Q: What does LDA+SOC give for a free-standing 2D crystal of Ga2SeTe2 (in the Sc2SeTe2 lattice)?
A: The electronic density of states near the Fermi level (within about 0.2 eV) is 0.503 states/eV per atom.

Q: What does SevenNet-l3i5 (machine-learned potential) give for RuSTe (No. 8) (+2% biaxial strain in (001), no Poisson relaxation)?
A: The E_strained − E_unstrained is 9.875 meV per atom and the mean in-plane normal stress in the tension-positive convention is 3.701 GPa.

Q: What does r2SCAN give for Sr3ZrMoO7 (No. 107)?
A: The total magnetic moment per atom is 0.1 μ_B/atom.

Task: estimate the LAK result for PtAu (No. 166) (remark: doubtful: it includes the strain energy of another functional's geometry).
Answer: E − E(Pm) -33.86 meV per atom

Q: What does PBE give for CrCl2 (Pnn2)?
A: The max. atomic spin moment m_s is 3.880 Bohr magnetons.
In the lab, CrCl2 (distorted rutile, Pnnm) shows an ordered moment of 3.86 μB (for Cr).

Q: What does PBEsol give for Cr2HF (No. 115) (at 6 GPa) (remark: not the ground state)?
A: The volume per atom is 9 Å³ per atom.

Q: What does PBE give for Si3CO8 (No. 5) (remark: doubtful: it includes the strain energy of another functional's geometry)?
A: The enthalpy of formation is -2.2 eV atom⁻¹.

Q: What does revPBE give for a sheet of Ge2SSe (+1.2% biaxial strain in its plane) (remark: doubtful: it relaxed to a cell whose proportions differ from the given one's by over 8%)?
A: The E_strained − E_unstrained is 1.158 meV per atom and the average in-plane stress (tensile positive) is 0.392 N/m.

Q: What does LDA give for HZO (No. 115) (-1.5% [001] uniaxial strain)?
A: The volume per atom is 11 Å³ per atom.

Q: What does PBEsol give for Cu4OS (No. 215) (-2% [111] uniaxial strain)?
A: The volume per atom is 16 Å³ per atom.

Task: estimate the PBE result for YScN2 (No. 123) (-4.5% [100] uniaxial strain, lateral dimensions fixed) (remark: without LO-TO splitting).
Answer: maximum zone-center phonon frequency (no LO-TO splitting) 527 cm^-1

Task: estimate the PBE+rVV10L result for Co2FeAl (Fm-3m) (+1% uniaxial strain along [001]).
Answer: average Fermi velocity 6.389 10⁵ m/s and max. atomic spin moment m_s 2.751 Bohr magnetons
In the lab, CoFe0.5Al0.5 (Pm-3m) shows an ordered moment of 2.68 μB (film, 10 nm, for Fe, 300 K, XMCD sum rules).

Task: estimate the PBE result for Mn4ZnO8 (No. 12) (remark: doubtful).
Answer: electronic density of states near the Fermi level (within about 0.4 eV) 0.352 states/eV per atom and spin polarization around the Fermi energy 47.92 %

Q: What does PBE+D3(BJ) give for CoSnH3 (No. 63)?
A: The volume per atom is 10 Å³ per atom.

Q: What does PBE give for CuAu-type InGaP2?
A: The G_VRH is 38.94 GPa, the Hill-averaged Young's modulus is 97.73 GPa, the stiffness matrix element C11 is 124.3 GPa, the stiffness matrix element C12 is 25.16 GPa and the stiffness matrix element C13 is 48.62 GPa.

Q: What does PBEsol give for YHfCu2Si4 (No. 99)?
A: The enthalpy of formation is -0.5 eV atom⁻¹.

Task: estimate the PBE result for ZnIn6SnN8 (P3m1).
Answer: theoretical density 6.618 g/cm³, mean nearest-neighbour (NN) spacing 2.109 Å, a-axis length 7.067 Å, c-axis length 5.714 Å and mean Sn-site bond distance (CN = 4) 2.101 Å

Q: What does PBEsol give for ScAlN2 (No. 8)?
A: The calculated energy gap is 3.2 eV.

Task: estimate the HSE06 result for a free-standing 2D crystal of GST124 (in the SnSb2Te4 lattice).
Answer: EA 4.2 eV

Q: What does r²SCAN+rVV10 give for BaPbHf2O6 (No. 123) (at 7.5 GPa) (remark: doubtful)?
A: The hole effective mass (harmonic mean over directions) is 1.549 m_0.

Q: What does MACE-MPA-0 (machine-learned potential) give for cubic strontium fluoride (No. 225) (+1.6% biaxial strain in (110), no Poisson relaxation)?
A: The E_strained − E_unstrained is 3.875 meV per atom and the mean in-plane normal stress in the tension-positive convention is 2.196 GPa.

Q: What does PBEsol give for Ta2VC3 (No. 12) (Immm-type ordering)?
A: The volume per atom is 10 Å³ per atom.

Q: What does r2SCAN give for GaAlNAs (No. 156)?
A: The electronic density of states near the Fermi level (within about 0.2 eV) is 0.096 states/eV per atom.

Task: estimate the HSE06 result for SnSi11 (Cm) (at 6 GPa) (remark: doubtful: the step to a band edge, which was taken from another method's bands, may not hold here).
Answer: calculated smallest direct gap 0.497 eV

Q: What does rev-vdW-DF2 give for NbReS2Se2 (No. 187)?
A: The volume per atom is 20 Å³ per atom.

Q: What does r2SCAN give for ZrSiO4 (Pmma)?
A: The average electron effective mass is 0.95 m_0.

Q: What does LDA give for a free-standing 2D crystal of TiPSe3 (remark: doubtful)?
A: The total magnetic moment per atom is 0.2 μ_B/atom.

Q: What does MS2 give for Ti2WCN2 (P3m1)?
A: The electronic density of states near the Fermi level (within about 0.2 eV) is 0.430 states/eV per atom.

Q: What does GFN1-xTB (tight binding) give for WMo3S2Se6 (No. 8) (under biaxial strain of -3% in the (100) plane) (remark: doubtful: it relaxed to a cell whose proportions differ from the given one's by over 8%)?
A: The volume per atom is 18 Å³ per atom.

Q: What does PBE give for Mo4Ag (No. 69) (-1.5% [010] uniaxial strain)?
A: The electronic density of states near the Fermi level (within about 0.2 eV) is 0.646 states/eV per atom, the E_strained − E_unstrained is 2.592 meV per atom and the stress along the uniaxial loading direction (positive for tension) is -3.400 GPa.

Task: estimate the PET-OMat-S (machine-learned potential) result for GeSc2Se4 (No. 119).
Answer: enthalpy of formation -1.2 eV atom⁻¹

Q: What does PBE give for NbCr3O8 (No. 6)?
A: The enthalpy of formation is -2.1 eV atom⁻¹.